{"compound": "SnPb5Se5Te", "space_group": "P3m1", "method": "GGA-PBEsol", "atomic volume [Å³ per atom]": 28.7}
{"compound": "Co2 Pt1 V3", "space_group": "P4/mmm", "method": "MACE-MPA-0 (machine-learned potential)", "atomic volume [Å³ per atom]": 12.7}
{"compound": "Br6 Hf1 Ti1", "space_group": "P-31m", "method": "r2SCAN+D3(BJ)", "atomic volume [Å³ per atom]": 29.3}
{"compound": "Sc2 Si1 Te5 Y3", "space_group": "C2/m", "system": "-0.8% biaxial strain in the (010) plane", "method": "r2SCAN+D3(BJ)", "atomic volume [Å³ per atom]": 28.7}
{"compound": "H6 La1 Rh1", "space_group": "R-3m", "method": "r2SCAN+rVV10", "atomic volume [Å³ per atom]": 9.1}
{"compound": "Al5 Co1 Ni3 Pt1", "space_group": "P4mm", "system": "P4mm order with 18% unlike pairs", "method": "r²SCAN", "atomic volume [Å³ per atom]": 12.2}
{"compound": "Pd4 V5 W3", "space_group": "I4mm", "system": "I4mm order with 67% unlike pairs", "method": "r²SCAN", "atomic volume [Å³ per atom]": 14.5}
{"compound": "Cu1 O3 V1", "space_group": "Im-3", "system": "-0.8% biaxial strain in the (111) plane", "method": "GGA-PBEsol", "atomic volume [Å³ per atom]": 9.3}
{"compound": "iron platinum", "space_group": "Pm-3m", "method": "PET-OMat-S (machine-learned potential)", "remark": "not the ground state", "atomic volume [Å³ per atom]": 14.2, "observed": "FePt (P4/mmm): volume 13.80 Å³/atom (diffraction)"}
{"compound": "La2 Mg1 Se6 Si1", "space_group": "R-3", "method": "r²SCAN", "atomic volume [Å³ per atom]": 24.5}
{"compound": "manganese disilicide", "space_group": "Fm-3m", "method": "SCAN", "atomic volume [Å³ per atom]": 14.1}
{"compound": "Al1 Ti1 W6", "space_group": "P4/mmm", "method": "r²SCAN", "atomic volume [Å³ per atom]": 15.8}
{"compound": "Ge2 Ir1 Ni3", "space_group": "P3m1", "method": "GGA-PBEsol", "atomic volume [Å³ per atom]": 12.3}
{"compound": "Co1 Ge1 Mn2", "space_group": "F-43m", "method": "r2SCAN-L", "remark": "doubtful", "atomic volume [Å³ per atom]": 11.8}
{"compound": "Ga5 N3 P2", "space_group": "R3m", "system": "-1.5% biaxial strain in the (0001) plane", "method": "r²SCAN", "atomic volume [Å³ per atom]": 14.3}
{"compound": "As3 Be2 Ge1 P1 Sn1", "space_group": "P1", "system": "at 1.5 GPa", "method": "GGA-PBEsol", "atomic volume [Å³ per atom]": 19.8}